Computed values

| compound | space group | system | method | result | measured |
|---|---|---|---|---|---|
| GaAl3N4 | Pm | Pm order with 42% unlike pairs | GGA-PBE | density 3.932 g/cm³; avg. NN distance rNN 1.908 Å | - |
| T′-phase Sm₂CuO₄ | - | - | GGA-PBEsol | density 8.085 g/cm³; avg. NN distance rNN 2.134 Å; a-axis lattice constant 3.869 Å; unit cell dimension c 11.75 Å; mean distance d_avg of the 4 nearest atoms from the Sm site 2.284 Å | a = 3.909 Å (T', single crystal) |
| hexagonal WN | P6₃mc, no. 186 | - | r²SCAN | density 13.97 g/cm³; avg. NN distance rNN 1.999 Å; a-axis lattice constant 2.902 Å; unit cell dimension c 6.448 Å; mean distance d_avg of the 4 nearest atoms from the W site 2.056 Å | WN (phase not stated): density = 15.94 g/cm³ |
| rock-salt YN | Fm3̄m, no. 225 | +1.6% isotropic strain within the (001) plane | r²SCAN | density 5.687 g/cm³; avg. NN distance rNN 2.428 Å; minimum distance from N to its nearest neighbors 2.428 Å; maximum first-shell N–neighbour separation r_max 2.487 Å; lattice strain Δd/d0 of the (001) planes -0.805 % | unstrained YN (Fm-3m): density = 5.887 g/cm³ (X-ray) |
| Mn2GaAl2Pb | P4mm | - | GGA-PBE | density 7.180 g/cm³; avg. NN distance rNN 2.611 Å; a-axis lattice constant 4.023 Å; unit cell dimension c 6.297 Å; mean distance d_avg of the 9 nearest atoms from the Pb site 2.844 Å | - |
| cubic Au₂Na | Fd3̄m, no. 227 | - | r²SCAN | density 11.45 g/cm³; avg. NN distance rNN 2.935 Å; a-axis lattice constant 7.851 Å; mean distance d_avg of the 16 nearest atoms from the Na site 3.291 Å | a = 7.81 Å (Cu2Mg type (C15)) |
| monoclinic Lu₄HfO₄Se₄ | C2/m, no. 12 | - | GGA-PBE | density 8.601 g/cm³; avg. NN distance rNN 2.339 Å; a-axis lattice constant 15.38 Å; length of lattice vector b 3.665 Å; unit cell dimension c 9.682 Å; angle between the a and c axes of the conventional cell 117.1 deg | - |
| orthorhombic ZrGeO₄ | Pmc2₁, no. 26 | - | GGA-PBE | density 5.316 g/cm³; avg. NN distance rNN 1.951 Å; a-axis lattice constant 3.174 Å; length of lattice vector b 5.235 Å; unit cell dimension c 8.567 Å; mean distance d_avg of the 7 nearest atoms from the Ge site 2.124 Å | - |
| Mg3Zn3As4 | P-42m | - | r²SCAN | density 4.371 g/cm³; avg. NN distance rNN 2.576 Å; a-axis lattice constant 6.030 Å; unit cell dimension c 5.942 Å; mean distance d_avg of the 8 nearest atoms from the Mg site 2.823 Å | - |
| wurtzite MgSe | P6₃mc, no. 186 | - | GGA-PBEsol | density 3.280 g/cm³; avg. NN distance rNN 2.569 Å; a-axis lattice constant 4.220 Å; unit cell dimension c 6.782 Å; mean distance d_avg of the 4 nearest atoms from the Mg site 2.571 Å | a = 4.145, c = 6.723 Å (hexagonal); MgSe (cubic): density = 4.2 g/cm³ |
| orthorhombic ZrW₃Si₈ | Amm2, no. 38 | - | r²SCAN | density 8.183 g/cm³; avg. NN distance rNN 2.516 Å; a-axis lattice constant 7.992 Å; length of lattice vector b 3.382 Å; unit cell dimension c 13.02 Å; mean distance d_avg of the 10 nearest atoms from the W site 2.652 Å | - |
| monoclinic ordered In₀.₄Ga₀.₂Al₀.₄Sb | Cm, no. 8 | - | GGA-PBEsol | density 5.125 g/cm³; avg. NN distance rNN 2.691 Å; a-axis lattice constant 14.76 Å; length of lattice vector b 4.453 Å; unit cell dimension c 10.90 Å; angle between the a and c axes of the conventional cell 119.5 deg | - |
| cubic In | Im3̄m, no. 229 | - | GGA-PBEsol | density 7.398 g/cm³; avg. NN distance rNN 3.223 Å; a-axis lattice constant 3.722 Å; mean distance d_avg of the 8 nearest atoms from the In site 3.223 Å | In (face-centred tetragonal, I4/mmm): density = 7.3 g/cm³ (293 K) |
| tetragonal PdPt₃Si₄ | I4mm, no. 107 | - | GGA-PBE | density 11.34 g/cm³; avg. NN distance rNN 2.444 Å; a-axis lattice constant 4.856 Å; unit cell dimension c 9.986 Å; mean distance d_avg of the 6 nearest atoms from the Pd site 2.537 Å | - |
| rhombohedral Li₃AgH₄ | R3̄m, no. 166 | - | GGA-PBEsol | density 3.206 g/cm³; avg. NN distance rNN 2.038 Å; a-axis lattice constant 2.901 Å; unit cell dimension c 28.31 Å; mean first-shell distance at the H site 2.028 Å | - |
| zinc-blende AlP | F4̄3m, no. 216 | - | GGA-PBE | density 2.307 g/cm³; avg. NN distance rNN 2.384 Å; a-axis lattice constant 5.506 Å; mean distance d_avg of the 4 nearest atoms from the P site 2.384 Å | density = 2.4 g/cm³ (cubic, 300 K), a = 5.463 Å |
| cubic ordered Mg₀.₅Zn₀.₅Al₂O₄ | F4̄3m, no. 216 | +3.6% isotropic strain within the (001) plane | GGA-PBEsol | density 3.921 g/cm³; avg. NN distance rNN 1.912 Å; minimum distance from Zn to its nearest neighbors 1.979 Å; maximum first-shell Zn–neighbour separation r_max 1.979 Å; lattice strain Δd/d0 of the (001) planes -4.103 % | - |
| trigonal NbSiC₂ | P3m1, no. 156 | - | GGA-PBEsol | density 4.969 g/cm³; avg. NN distance rNN 1.958 Å; a-axis lattice constant 3.189 Å; unit cell dimension c 16.51 Å; mean distance d_avg of the 4 nearest atoms from the Nb site 2.068 Å | - |
| trigonal InAl₂N₂As | P3m1, no. 156 | - | r²SCAN | density 4.749 g/cm³; avg. NN distance rNN 2.066 Å; a-axis lattice constant 3.515 Å; unit cell dimension c 8.880 Å; mean distance d_avg of the 4 nearest atoms from the N site 2.103 Å | - |
| MgZnO2 | Cm | Cm order with 50% unlike pairs | GGA-PBEsol | density 4.261 g/cm³; avg. NN distance rNN 1.968 Å; a-axis lattice constant 11.76 Å; length of lattice vector b 3.269 Å; unit cell dimension c 7.621 Å; angle between the a and c axes of the conventional cell 103.8 deg | - |
| hexagonal TiSiC₂ | P6₃mc, no. 186 | - | GGA-PBE | density 3.511 g/cm³; avg. NN distance rNN 1.925 Å; a-axis lattice constant 3.237 Å; unit cell dimension c 10.42 Å; mean distance d_avg of the 4 nearest atoms from the Ti site 2.019 Å | - |
| brookite (TiO₂) | - | - | GGA-PBE | density 4.013 g/cm³; avg. NN distance rNN 1.891 Å; a-axis lattice constant 5.180 Å; length of lattice vector b 9.270 Å; unit cell dimension c 5.507 Å; minimum Ti–neighbor distance d_min 1.870 Å | density = 4.14 g/cm³ (brookite, printed as specific gravity), a = 5.138 Å (single crystal, 298 K, single-crystal X-ray diffraction, on the paper's own axes) |
| trigonal Ga₂InB₃N₆ | P3m1, no. 156 | - | PBE+D3(BJ) | density 4.688 g/cm³; avg. NN distance rNN 1.771 Å; a-axis lattice constant 2.813 Å; unit cell dimension c 19.16 Å; mean distance d_avg of the 3 nearest atoms from the In site 2.109 Å | - |
| hexagonal Mg₂SbS₂ | P6₃/mmc, no. 194 | - | r2SCAN+D3(BJ) | density 3.253 g/cm³; avg. NN distance rNN 2.546 Å; a-axis lattice constant 3.928 Å; unit cell dimension c 17.92 Å; mean distance d_avg of the 3 nearest atoms from the S site 2.352 Å | - |
| cubic perovskite CsSnF₃ | - | - | GGA-PBEsol | density 4.889 g/cm³; avg. NN distance rNN 2.553 Å; a-axis lattice constant 4.715 Å; mean distance d_avg of the 6 nearest atoms from the Sn site 2.357 Å | - |
| griceite (LiF) | - | - | GGA-PBEsol | density 2.686 g/cm³; avg. NN distance rNN 2.002 Å; a-axis lattice constant 4.003 Å; mean distance d_avg of the 6 nearest atoms from the Li site 2.002 Å | density = 2601 kg/m³ (298 K), a = 4.03 Å (rock-salt) |
| AuBiTe2O8 | P2 | - | GGA-PBEsol | density 7.205 g/cm³; avg. NN distance rNN 1.964 Å; a-axis lattice constant 5.205 Å; length of lattice vector b 6.629 Å; unit cell dimension c 5.387 Å; angle between the a and c axes of the conventional cell 101.9 deg | - |
| trigonal NaAgCl₂ | P3m1, no. 156 | - | GGA-PBE | density 2.909 g/cm³; avg. NN distance rNN 2.640 Å; a-axis lattice constant 4.415 Å; unit cell dimension c 6.821 Å; mean distance d_avg of the 4 nearest atoms from the Ag site 2.640 Å | - |
| AgNiAl3 | R3m | - | GGA-PBE | density 5.343 g/cm³; avg. NN distance rNN 2.650 Å; a-axis lattice constant 2.851 Å; mean distance d_avg of the 12 nearest atoms from the Ni site 2.719 Å | - |
| 4H-Si | P63/mmc | - | GGA-PBEsol | density 2.326 g/cm³; avg. NN distance rNN 2.350 Å; a-axis lattice constant 3.836 Å; unit cell dimension c 12.59 Å; mean distance d_avg of the 4 nearest atoms from the Si site 2.353 Å | a = 3.84, c = 12.59 Å (4H, single crystal, X-ray diffraction); Si (diamond type, Fd-3m): density = 2.33 g/cm³ |
| cubic NaSn₃ | Pm3̄m, no. 221 | uniaxial strain ε = +2.4% along [001] | GGA-PBEsol | density 6.120 g/cm³; avg. NN distance rNN 3.277 Å; minimum distance from Na to its nearest neighbors 3.277 Å; maximum first-shell Na–neighbour separation r_max 3.332 Å; average transverse strain -0.933 % | - |
| rhombohedral LiBi₆Se₈ | R3̄, no. 148 | - | GGA-PBEsol | density 7.719 g/cm³; avg. NN distance rNN 2.845 Å; a-axis lattice constant 8.890 Å; unit cell dimension c 17.84 Å; mean distance d_avg of the 9 nearest atoms from the Bi site 3.202 Å | - |